PET-MAD-S 1.6 (machine-learned potential) run on Ag3AuSe2 (R32), +2% uniaxial strain along [11-20] finished: total energy per atom referenced to zero strain = 0.191 meV per atom, axial stress under uniaxial loading (tensile positive) = 0.239 GPa
r2SCAN run on SiGeSb (P-3m1) finished: mass per unit volume = 4.006 g/cm3, avg. NN distance rNN = 2.440 Å, a-axis lattice constant = 3.997 Å, c-axis length = 13.33 Å, ⟨dNN⟩ (Si site, 4-fold coordination) = 2.530 Å
TM run on ordered NiTe0.25S0.75 (Pm), +1.5% strain applied along the [100] axis finished: density of states within about 0.2 eV of the Fermi energy = 0.740 states/eV per atom
TASK run on CsRb2MgI5 (Immm) finished: calculated energy gap = 5.40 eV
r2SCAN run on NbCoSi (F-43m) (remark: without LO-TO splitting) finished: highest Γ-point phonon frequency = 335 cm^-1
r2SCAN run on ferroelectric sodium nitrite finished: V/N = 12.8 Å^3/atom; vs measured: volume 13.83 Å³/atom (diffraction)
PET-MAD-S 1.6 (machine-learned potential) run on La3CuSiSe7 (P63) finished: formation enthalpy = -1.70 eV per atom
PBEsol run on KBrCl2 (R-3m) finished: mass per unit volume = 2.837 g/cm3, avg. NN distance rNN = 2.630 Å, a-axis lattice constant = 5.794 Å, c-axis length = 11.47 Å, ⟨dNN⟩ (K site, 8-fold coordination) = 3.370 Å
LDA run on 3R-copper(I) aluminate, +3% biaxial (10-10) strain at constant perpendicular cell length finished: calculated Eg^dir = 2.541 eV
LDA run on Cd2HgSe3 (Imm2) finished: calculated energy gap = 0.00 eV
HSE12 run on Zr6PdIn (Pm-3) finished: B0 = 111 GPa
HSE06 run on IrSnTe4 (C2/m) finished: density of states within about 0.2 eV of the Fermi energy = 0.355 states/eV per atom